Crystal, Symmetry, Functional, Calculated band gap [eV], lab value
YICl2, Cmcm, r²SCAN+rVV10, 2.8, -
SrBaCs2Si2Te6, C2, HSE, 2.7, -
TiZn2GeN4, I-4, HSE, 3.9, -
Lu2S3, R-3m, G0W0 with spin-orbit coupling, 3.6, Lu2S3 (R-3c): band gap 3.2 eV
silver chromium diselenide, R3m, r²SCAN, 0.6, "band gap 0.5 eV (ordered layered phase, single crystal, optical conductivity from reflectivity)"
CsSn2Br5, I4/mcm, HSE06 with spin-orbit coupling, 3.0, "optical gap 3.3 eV (powder, diffuse reflectance)"
Al2Fe3Si3, P-4n2, HSE, 0.8, "Al2Fe3Si3 (P-1): band gap 0.18 eV (polycrystal, Arrhenius plot of resistivity)"
Cu3PS4, Pmn21, HSE, 2.3, -
RuTiO3, R-3, QSGW, 1.8, -
ordered MoTe1.5Se0.5, P6_3/mmc, r²SCAN+rVV10, 0.8, -
V7SiO20, P1, r²SCANh, 2.6, -
HgMgSi2O6, C2/c, r²SCAN, 2.8, -